DFT results

magnesium orthogermanate (space group No. 122), +3% biaxial strain in the (001) plane, other dimensions held / DFT-HSE06 / average nearest-neighbor distance ⟨d_NN⟩ 1.838 Å / smallest first-neighbour distance of germanium 1.770 Å / longest Ge–neighbour distance in the first coordination sphere 1.770 Å
Fe3CuSi4 (space group No. 146) / PET-OMat-S (machine-learned potential) / cell volume per atom 11.2 A^3/atom
RuNi3 (space group No. 221) / WC / electronic DOS in a window of about ±0.2 eV centered on the Fermi energy 1.779 states/eV per atom / Hill shear modulus 102.7 GPa / E_Hill 271.6 GPa / elastic stiffness coefficient c11 337.1 GPa / elastic stiffness coefficient c12 214.4 GPa / elastic stiffness coefficient c44 145.0 GPa
TaNbZn4Tl2 (space group No. 123), +1% biaxial strain in the (110) plane, other dimensions held / DFT-PBEsol / electronic DOS in a window of about ±0.4 eV centered on the Fermi energy 0.321 states/eV per atom / total energy per atom referenced to zero strain 2.615 meV/atom / direction-averaged in-plane stress σ_ip (positive for tension) 2.797 GPa
AlWTiHf2N5 (space group No. 44), +2% uniaxial strain along [010] / DFT-r2SCAN / longest Hf–neighbour distance in the first coordination sphere 2.297 Å / average strain perpendicular to the loading direction -0.391 %
In2TiN3 (space group No. 65) / MACE-MPA-0 (machine-learned potential) / cell volume per atom 12.2 A^3/atom
Ga4SbAs3 (space group No. 36) / PBEsol+D3(BJ) (remark: doubtful: it includes the strain energy of another functional's geometry) / energy difference ΔE with respect to the P63mc ordered configuration 2.548 meV/atom
Ir2Pt7 (space group No. 162) / DFT-PBEsol / electronic DOS in a window of about ±0.2 eV centered on the Fermi energy 1.622 states/eV per atom / Hill shear modulus 99.10 GPa / E_Hill 268.6 GPa / elastic stiffness coefficient c11 442.6 GPa / elastic stiffness coefficient c12 254.5 GPa / elastic stiffness coefficient c13 229.7 GPa
Sr2LaTaO6 (space group No. 148) / MACE-MPA-0 (machine-learned potential) / formation enthalpy -3.26 eV per atom
Cd2HgZnS4 (space group No. 1) / DFT (LDA) (remark: doubtful: it includes the strain energy of another functional's geometry) / formation enthalpy -0.59 eV per atom
Y4Ag3Zn (space group P4/mmm), +2% biaxial strain in the (001) plane, other dimensions held / PET-MAD-S 1.6 (machine-learned potential) / total energy per atom referenced to zero strain 8.359 meV/atom / direction-averaged in-plane stress σ_ip (positive for tension) 2.716 GPa
CuAg2VS3Se (space group No. 8) / DFT-r2SCAN / Debye temperature from elastic constants 200.5 K
C6H14Cl4CoP2 (space group No. 14) / rVV10 / calculated energy band gap 1.16 eV
CaIrO3-type ferric oxide / DFT-r2SCAN / calculated energy band gap 0.00 eV; vs expt.: Fe2O3 (R-3c): band gap 2.3 eV
plutonium dioxide (space group No. 141) / DFT-PBEsol / cell volume per atom 16.6 A^3/atom; vs expt.: PuO2 (Fm-3m): volume 13.09 Å³/atom (diffraction)
CrRhNi2 (space group No. 22), +1.2% biaxial strain in the (001) plane / DFT-r2SCAN (remark: doubtful) / reflectance at 589 nm 63.76 % / 589 nm refractive index 2.942 / extinction coefficient k at 589 nm 4.115 / 193 nm refractive index 0.848 / extinction coefficient k at 193 nm 2.132